{"formula": "CeRh3", "sg": "Pm-3m", "xc": "r²SCAN+D3", "total magnetic moment per atom [μB/atom]": 0.00}
{"formula": "kagome Fe3Sn2", "sg": "R-3m", "xc": "optB88-vdW", "total magnetic moment per atom [μB/atom]": 1.22, "expt.": "net moment = 1.18 μB/atom (roughly, at 5 K)"}